Relaxed structures from a DFT study of La on Sn's site in SnO2 (P42/mnm)

They can include metastable forms, forms that only their symmetry keeps from distorting, and reference structures, such as a clean host or a free molecule. Many lattices were held, and may come from another functional.

A supercell with the defect (1 La, 48 O and 23 Sn atoms, charge -1), relaxed in r2SCAN:
72
Lattice="9.5296 0 0 0 9.5296 0 0 0 9.6208" pbc="T T T"
La 9.384 0.151 0
O 6.29 1.419 0
O 1.633 1.561 0
O 8.114 3.243 0
O 3.348 3.374 0
Sn 0.008 4.759 0
Sn 4.727 4.807 0
O 1.452 6.233 0
O 6.16 6.186 0
O 7.973 7.901 0
O 3.3 8.081 0
Sn 4.774 9.525 0
O 3.882 0.948 1.604
Sn 2.437 2.422 1.614
Sn 7.101 2.432 1.644
O 0.936 3.845 1.612
O 5.667 3.866 1.598
O 3.826 5.708 1.626
O 8.586 5.652 1.604
Sn 7.111 7.097 1.614
Sn 2.375 7.158 1.623
O 5.688 8.598 1.612
O 0.97 8.563 1.768
O 8.497 1.036 1.906
Sn 4.767 0.002 3.213
O 1.488 1.466 3.2
O 6.128 1.531 3.239
O 3.316 3.324 3.227
O 8.001 3.405 3.239
Sn 0.002 4.766 3.213
Sn 4.758 4.775 3.218
O 1.491 6.174 3.227
O 6.21 6.217 3.227
O 3.359 8.042 3.227
O 8.067 8.046 3.2
Sn 0.012 9.521 3.248
O 3.809 0.898 4.81
O 8.6 0.933 4.81
Sn 2.376 2.37 4.81
Sn 7.141 2.392 4.81
O 0.903 3.809 4.81
O 5.676 3.857 4.81
O 3.84 5.693 4.81
O 8.635 5.724 4.81
Sn 2.392 7.141 4.81
Sn 7.163 7.157 4.81
O 0.943 8.591 4.81
O 5.724 8.63 4.81
Sn 4.768 0.001 6.407
O 1.487 1.466 6.42
O 6.128 1.531 6.381
O 3.316 3.324 6.394
O 8.002 3.405 6.381
Sn 0.002 4.765 6.407
Sn 4.758 4.775 6.402
O 1.491 6.173 6.394
O 6.209 6.217 6.394
O 3.36 8.042 6.394
O 8.067 8.046 6.42
Sn 0.012 9.521 6.373
O 8.496 1.036 7.714
O 0.969 8.563 7.853
O 3.882 0.948 8.016
Sn 2.437 2.422 8.007
Sn 7.101 2.432 7.976
O 0.936 3.845 8.009
O 5.667 3.866 8.023
O 3.826 5.708 7.995
O 8.586 5.651 8.016
Sn 7.112 7.097 8.007
Sn 2.374 7.159 7.997
O 5.688 8.598 8.009

A supercell with the defect (1 La, 128 O and 63 Sn atoms, charge -1), relaxed in r2SCAN:
192
Lattice="-9.5296 -9.5296 0 9.5296 -9.5296 0 0 -9.5296 12.8278" pbc="T T T"
O -1.412 -15.822 0
O 3.356 -15.699 0
Sn 0.011 -14.316 0
O 6.17 -12.886 0
O -3.311 -12.838 0
O 1.462 -12.845 0
O -6.246 -10.971 0
O -1.452 -10.991 0
O 3.315 -10.992 0
Sn -4.774 -9.529 0
Sn 0.003 -9.533 0
Sn 4.786 -9.54 0
La 9.418 -9.418 0
O -3.304 -8.077 0
O 1.461 -8.078 0
O 6.293 -8.118 0
O -7.902 -7.96 0
O -1.453 -6.225 0
O 3.308 -6.218 0
Sn -4.762 -4.767 0
Sn 0 -4.755 0
Sn 4.74 -4.74 0
O 1.442 -3.283 0
O -1.571 -1.627 0
Sn -2.414 -16.645 1.647
Sn 2.436 -16.64 1.621
O -3.856 -15.203 1.591
O 0.935 -15.211 1.621
O -5.696 -13.362 1.61
O -0.93 -13.379 1.592
O 3.839 -13.369 1.621
Sn 7.111 -11.965 1.621
Sn -7.154 -11.905 1.63
Sn -2.381 -11.916 1.6
Sn 2.389 -11.919 1.602
O -3.836 -10.462 1.598
O 0.931 -10.461 1.596
O 5.681 -10.465 1.621
O -5.656 -8.593 1.621
O -0.923 -8.607 1.597
O 3.849 -8.6 1.592
Sn -2.382 -7.148 1.603
Sn 2.386 -7.148 1.6
O -3.833 -5.697 1.62
O 0.932 -5.694 1.598
O -0.936 -3.873 1.621
O -8.559 -10.502 1.809
O -1.018 -18.041 1.915
O 1.486 -17.593 3.223
O -3.398 -17.535 3.247
O -1.525 -15.661 3.247
O 3.322 -15.741 3.232
Sn -4.769 -14.291 3.217
Sn -0.005 -14.289 3.212
Sn 4.768 -14.297 3.213
O -8.033 -12.894 3.239
O 6.212 -12.852 3.232
O -3.306 -12.84 3.206
O 1.454 -12.834 3.206
O -6.166 -11.026 3.239
O -1.453 -10.993 3.199
O 3.304 -10.983 3.206
O 8.063 -11.015 3.223
Sn -4.754 -9.54 3.212
Sn 0.004 -9.534 3.191
Sn 4.759 -9.524 3.212
O -3.297 -8.082 3.208
O 1.463 -8.077 3.199
O -1.447 -6.233 3.208
O 3.31 -6.223 3.206
Sn 0.01 -4.776 3.213
Sn 0.011 -19.071 3.291
O 3.847 -18.138 4.815
Sn -2.386 -16.673 4.823
Sn 2.38 -16.685 4.82
O -3.847 -15.212 4.825
O 0.921 -15.223 4.812
O 5.694 -15.223 4.812
O -5.684 -13.374 4.824
O 3.841 -13.37 4.811
O 8.609 -13.377 4.815
O -0.909 -13.349 4.818
Sn -7.139 -11.92 4.822
Sn -2.38 -11.916 4.808
Sn 2.386 -11.915 4.806
Sn 7.156 -11.91 4.82
O -3.821 -10.451 4.817
O 0.929 -10.459 4.787
O 5.693 -10.451 4.812
O -0.924 -8.606 4.785
O 3.82 -8.62 4.818
Sn -2.381 -7.149 4.806
Sn 2.386 -7.15 4.808
O 0.921 -5.709 4.817
O 0.936 -19.995 4.879
O -0.929 -18.13 4.875
O -1.454 -20.517 6.427
O -3.313 -17.598 6.424
O 1.458 -17.605 6.428
O 6.217 -17.598 6.404
O -6.223 -15.754 6.415
O 3.307 -15.754 6.413
O -1.461 -15.746 6.424
O 8.068 -15.746 6.404
Sn -4.763 -14.296 6.42
Sn 0.003 -14.297 6.413
Sn 4.767 -14.296 6.407
O -8.062 -12.849 6.423
O -3.305 -12.837 6.414
O 1.468 -12.849 6.404
O 6.225 -12.837 6.413
O -6.21 -10.997 6.423
O -1.454 -10.988 6.4
O 3.319 -10.997 6.404
Sn -4.762 -9.533 6.414
Sn 0 -9.53 6.374
Sn 4.768 -9.533 6.413
O 1.458 -8.075 6.4
Sn 0.003 -4.768 6.414
Sn 0 -19.059 6.454
O 0.936 -10.466 7.949
O -0.909 -22.879 8.009
Sn -2.38 -21.446 8.02
Sn 2.386 -21.445 8.022
O -3.821 -19.98 8.011
O 0.929 -19.988 8.04
O -5.682 -18.138 8.012
O -0.924 -18.135 8.043
O 3.82 -18.149 8.009
Sn -7.149 -16.685 8.008
Sn -2.381 -16.678 8.022
Sn 2.387 -16.679 8.02
Sn 7.144 -16.673 8.005
O -8.609 -15.223 8.016
O -3.836 -15.223 8.016
O 0.921 -15.239 8.011
O 5.683 -15.213 8.003
O -5.689 -13.37 8.017
O -0.92 -13.376 8.012
O 3.845 -13.375 8.004
Sn -2.374 -11.91 8.008
Sn 2.39 -11.92 8.006
O -3.836 -10.451 8.016
O -0.929 -8.601 7.953
Sn 0.012 -9.541 9.537
Sn -0.005 -23.819 9.616
O -3.306 -22.37 9.622
O 1.454 -22.364 9.622
O -1.453 -20.522 9.629
O 3.304 -20.512 9.622
Sn -4.754 -19.069 9.615
Sn 0.004 -19.063 9.637
Sn 4.759 -19.054 9.616
O -8.044 -17.593 9.605
O -3.297 -17.612 9.62
O 1.463 -17.606 9.629
O 6.132 -17.535 9.581
O -1.448 -15.762 9.62
O 3.31 -15.752 9.622
O -6.207 -15.741 9.595
O 8.005 -15.661 9.581
Sn -4.762 -14.297 9.615
Sn 0.01 -14.305 9.615
Sn 4.761 -14.291 9.611
O -3.318 -12.852 9.595
O 1.497 -12.894 9.589
O -1.467 -11.015 9.605
O 3.364 -11.027 9.589
O 8.512 -18.041 10.913
O 0.972 -10.501 11.018
O 0.935 -24.74 11.207
O -0.93 -22.908 11.236
O 3.839 -22.898 11.206
Sn -2.381 -21.446 11.228
Sn 2.389 -21.448 11.225
O -3.836 -19.992 11.23
O 0.931 -19.99 11.232
O 5.681 -19.994 11.207
O -5.656 -18.123 11.207
O -0.923 -18.136 11.231
O 3.849 -18.129 11.236
Sn -2.382 -16.677 11.225
Sn 2.386 -16.678 11.228
Sn -7.094 -16.64 11.207
Sn 7.116 -16.645 11.181
O -3.833 -15.226 11.208
O 0.932 -15.223 11.23
O 5.673 -15.203 11.237
O -0.936 -13.403 11.207
O 3.833 -13.362 11.218
Sn -2.419 -11.965 11.207
Sn 2.376 -11.905 11.198

A supercell with the defect (1 La, 48 O and 23 Sn atoms, charge -1), relaxed in HSE06:
72
Lattice="9.5124 0 0 0 9.5124 0 0 0 9.5805" pbc="T T T"
La 9.451 0.061 0
O 6.261 1.424 0
O 1.62 1.578 0
O 8.088 3.251 0
O 3.355 3.355 0
Sn 0.008 4.748 0
Sn 4.744 4.768 0
O 1.449 6.226 0
O 6.157 6.157 0
O 7.934 7.892 0
O 3.286 8.064 0
Sn 4.765 9.504 0
O 3.869 0.934 1.6
Sn 2.435 2.418 1.608
Sn 7.107 2.405 1.632
O 0.94 3.843 1.603
O 5.672 3.841 1.601
O 8.578 5.643 1.6
O 3.834 5.678 1.613
Sn 2.39 7.122 1.622
Sn 7.095 7.077 1.608
O 5.67 8.572 1.603
O 0.991 8.521 1.799
O 8.502 1.01 1.86
O 1.484 1.464 3.187
O 6.137 1.508 3.223
O 3.316 3.308 3.214
O 8.004 3.375 3.223
Sn 0.006 4.751 3.2
Sn 4.758 4.754 3.205
O 1.501 6.146 3.217
O 6.204 6.196 3.214
O 3.366 8.011 3.217
O 8.048 8.028 3.187
Sn 0.01 9.502 3.235
Sn 4.762 9.507 3.2
O 3.809 0.892 4.79
O 8.587 0.926 4.79
Sn 2.373 2.359 4.79
Sn 7.132 2.381 4.79
O 0.905 3.798 4.79
O 5.673 3.839 4.79
O 3.842 5.67 4.79
O 8.62 5.703 4.79
Sn 2.392 7.121 4.79
Sn 7.153 7.14 4.79
O 0.941 8.572 4.79
O 5.714 8.607 4.79
Sn 0.01 9.502 6.346
O 1.484 1.464 6.394
O 6.137 1.508 6.358
O 3.316 3.308 6.366
O 8.005 3.375 6.358
Sn 0.006 4.75 6.381
Sn 4.758 4.755 6.375
O 1.501 6.146 6.363
O 6.204 6.197 6.366
O 3.366 8.011 6.363
O 8.048 8.029 6.394
Sn 4.762 9.507 6.381
O 8.502 1.01 7.72
O 0.991 8.521 7.782
Sn 7.107 2.405 7.949
O 3.869 0.934 7.98
Sn 2.435 2.418 7.972
O 0.94 3.842 7.978
O 5.672 3.841 7.979
O 8.578 5.643 7.98
O 3.834 5.678 7.968
Sn 2.39 7.122 7.958
Sn 7.095 7.077 7.972
O 5.67 8.572 7.978

A supercell with the defect (1 La, 48 O and 23 Sn atoms, charge -1), relaxed in PBEsol:
72
Lattice="9.5435 0 0 0 9.5435 0 0 0 9.6478" pbc="T T T"
La 9.385 0.158 0
O 6.319 1.403 0
O 1.64 1.542 0
O 8.141 3.224 0
O 3.355 3.368 0
Sn 0.017 4.752 0
Sn 4.734 4.81 0
O 1.466 6.23 0
O 6.176 6.188 0
O 8.001 7.903 0
O 3.314 8.077 0
Sn 4.791 9.526 0
O 3.899 0.937 1.607
Sn 2.448 2.413 1.616
Sn 7.117 2.427 1.649
O 0.942 3.838 1.617
O 5.679 3.864 1.599
O 8.607 5.645 1.607
O 3.837 5.707 1.633
Sn 7.131 7.096 1.616
Sn 2.38 7.164 1.627
O 5.706 8.602 1.617
O 0.968 8.575 1.75
O 8.517 1.026 1.91
O 1.501 1.455 3.208
O 6.14 1.531 3.249
O 3.326 3.315 3.236
O 8.013 3.404 3.249
Sn 0.009 4.761 3.222
Sn 4.773 4.771 3.227
O 1.5 6.177 3.235
O 6.228 6.218 3.235
O 3.367 8.044 3.235
O 8.088 8.042 3.208
Sn 4.782 9.534 3.222
Sn 0.022 9.522 3.254
O 3.821 0.883 4.824
O 8.624 0.92 4.824
Sn 2.386 2.36 4.824
Sn 7.16 2.383 4.824
O 0.908 3.802 4.824
O 5.689 3.854 4.824
O 3.854 5.69 4.824
O 8.661 5.722 4.824
Sn 2.404 7.14 4.824
Sn 7.183 7.157 4.824
O 0.95 8.593 4.824
O 5.741 8.636 4.824
O 1.501 1.455 6.44
O 6.14 1.53 6.399
O 3.325 3.316 6.412
O 8.013 3.403 6.399
Sn 0.01 4.761 6.426
Sn 4.772 4.771 6.421
O 1.5 6.176 6.413
O 6.228 6.218 6.412
O 3.367 8.043 6.413
O 8.088 8.043 6.44
Sn 0.022 9.521 6.394
Sn 4.782 9.534 6.426
O 8.517 1.026 7.738
O 0.968 8.576 7.899
O 3.899 0.937 8.04
Sn 2.448 2.413 8.031
Sn 7.117 2.427 7.998
O 0.942 3.837 8.031
O 5.679 3.864 8.049
O 8.607 5.644 8.04
O 3.837 5.706 8.015
Sn 7.131 7.095 8.031
Sn 2.379 7.164 8.021
O 5.706 8.602 8.031
